Calculated properties

| Crystal | Symmetry | Case | Method | Remark | Result | observed |
|---|---|---|---|---|---|---|
| Ga4S3Se | P3m1, No. 156 | Cl incorporated on the S sublattice (Cl_S) (site 2 of 3), 1 in 12 | PBE+D4 | doubtful: the moment doesn't fit the electron count, so bands are partly filled on this k-mesh | total magnetic moment per cell 0.667 μB; maximum local spin moment 0.176 μB | - |
| YScInN3 | Imm2 | (100) surface, 10.0 Å film | r2SCAN | - | computed band gap 0.21 eV | - |
| cubic diamond (C) | - | - | LAK | - | volume per atom 5.7 A^3/atom | volume = 5.67 Å³/atom (diffraction) |
| CuAu-ordered AsGa2P | - | - | GFN1-xTB (tight binding) | - | bulk modulus 63 GPa | - |
| MgSn3O4 | - | sheet | HSE06@PBE | doubtful | ionization energy 6.03 eV | - |
| Ni2Pd3PtSi3 | Amm2, No. 38 | (010) surface plane, 15.9 Å film | PET-OMat-S (machine-learned potential) | - | E_surf 1.75 J m-2 | - |
| S3SeSn2 | Cm, No. 8 | 2D sheet, 1 layer | r²SCAN+rVV10 | - | conduction-band effective mass 0.35 mₑ | - |
| AsCaP2 | C2/m, No. 12 | - | PET-OMAD-S (machine-learned potential) | - | bulk modulus 50 GPa | - |
| Fe3Ge2Mn3 | Amm2, No. 38 | - | r2SCAN | - | density of states N(E) averaged over approximately E_F ± 0.4 eV 0.719 states/eV per atom; spin polarization near the Fermi level -24.73 %; maximum local spin moment 2.876 μB | - |
| Co2IrNi | - | (100)-oriented film, about 10 Å thick ({100} on the underlying tetragonal axes), with Al for the outermost Co | RPBE | - | net spin moment 0.82 μB/atom | - |
| Pb2SSe | R-3m, No. 166 | - | r2SCAN | - | computed band gap 0.53 eV | PbS0.5Se0.5 (alloy, Fm-3m): band gap = 0.33 eV (300 K) |
| HgMg3O6Zn2 | C2, No. 5 | (100) surface plane, 14.7 Å film | PBE0+D4 | - | E_vac − E_CBM 3.87 eV | - |
| Cu5Lu | F-43m, No. 216 | neutral vacant Cu site (Va_Cu) (6-fold site), 24-atom cell | r2SCAN | - | mean outward relaxation of the nearest neighbours around the defect -0.039 angstrom; largest displacement of a host atom 0.058 angstrom | - |
| Si4TaTi | Amm2, No. 38 | neutral antisite Ti on the Ta sublattice (Ti_Ta), 30-atom cell | PBEsol | - | density of states N(E) averaged over approximately E_F ± 0.4 eV 0.382 states/eV per atom | - |
| CrFeN2 | P3m1 | S substituting for N (next to 1 Cr and 3 Fe), 5.56% S | PBE | - | a-axis lattice constant 3.050 angstrom; lattice parameter c 5.074 angstrom; mean dopant–neighbour distance over the 4 closest atoms 2.291 angstrom; atomic volume change ΔΩ/Ω_0 1.646 % | - |
| α-GeSe | - | 2D sheet, 2 layers | PBE+rVV10L | - | E_vac − E_CBM 3.58 eV | GeSe (Pnma): electron affinity = 4.27 eV (ionisation energy less the band gap) |
| CoGeNiSi | Pmn21, No. 31 | (010) surface plane, 15.8 Å film | PBEsol | - | computed band gap 0.00 eV | - |
| As3Nb2P | Cm, No. 8 | - | PBEsol | - | lowest zone-center optical phonon frequency (negative if imaginary) 132.2 cm^-1 | - |
| HfS4Si4Zr3 | I4mm, No. 107 | - | RPBE | - | ΔE_mix vs. P4/nmm ZrSiS and P4/nmm HfSiS -0.104 meV per atom | - |
| GeSi2Sn | Pmm2, No. 25 | neutral Sn interstitial (Sn_i), 32-atom cell | PBEsol | - | largest displacement of a host atom 2.323 angstrom | - |
| ClPt2S5Se2Ta2 | Cm, No. 8 | close pair | LDA | doubtful: it includes the strain energy of another functional's geometry | defect–defect interaction energy (negative if attractive) -1.160 eV | - |
| HfN2Zr | P-6m2, No. 187 | neutral vacant Hf site (Va_Hf), 36-atom cell | r2SCAN | - | density of states N(E) averaged over approximately E_F ± 0.4 eV 0.252 states/eV per atom | - |
| Cd4ClIP6 | C2, No. 5 | - | revPBE | doubtful: it includes the strain energy of another functional's geometry | formation energy -0.31 eV/atom | - |
| ClCs4P | Pmc21, No. 26 | neutral vacant Cl site (Va_Cl), 24-atom cell, from the pure elements | PBE | - | E_form 4.01 eV | - |